First-principles data

[mBEEF] orthorhombic CuInGaTe₄ (P222) (remark: doubtful: it includes the strain energy of another functional's geometry): enthalpy of mixing ΔH_mix from the P4̄2m end members CuGa₂Te₄ and CuIn₂Te₄ = 4.352 meV/atom
[TASK] tetragonal TlHBr₂ (I4/mcm), (100) face, slab thickness = 3.7 Å: calculated electronic band gap = 4.80 eV
[PET-MAD-S 1.6 (machine-learned potential)] Zr2NbPt9 (P4/mmm), neutral C interstitial, 24-atom cell, from the pure elements: ΔEf = 2.04 eV
[HSEsol] tetragonal SrTiO₃ (I4/mcm): calculated electronic band gap = 3.27 eV; vs experiment: band gap = 3.25 eV (perovskite, single crystal, 8 K, time-gated photoluminescence)
[DFT-HSE06] trigonal CrWCN (P3m1), (112̄0) face, slab thickness = 8.4 Å: vacuum work function = 4.69 eV
[DFT-PBEsol] 2H-ScCuO2 (P63/mmc), Sr substituting for Sc, 1 in 8: substitutional energy = 3.97 eV
[DFT-r2SCAN] rhombohedral LiSnAs (R3̄m), (101̄1) face, slab thickness = 3.6 Å: vacuum work function = 3.86 eV
[EV93] cubic TiAuAl (F4̄3m): effective mass of electrons = 0.64 m0
[DFT-r2SCAN] RhCu2In (P4/mmm), Co substituting for Rh, 1 in 8: DOS within ~0.4 eV of EF = 0.313 states/eV per atom
[r2SCAN+rVV10] tetragonal MnCoS₂ (P4̄m2), 2D slab, 2L: DOS within ~0.2 eV of EF = 0.576 states/eV per atom
[MACE-MPA-0 (machine-learned potential)] trigonal Ti₄CuAl₅ (P3m1), neutral vacancy on the Ti sublattice (site 4 of 4), 40-atom supercell, referenced to the pure elements: ΔEf = 2.27 eV
[vdW-DF-C09] TaW5As6 (Amm2) (remark: doubtful: it includes the strain energy of another functional's geometry): enthalpy of mixing ΔH_mix from the Cmcm end members WAs and TaAs = 10.97 meV/atom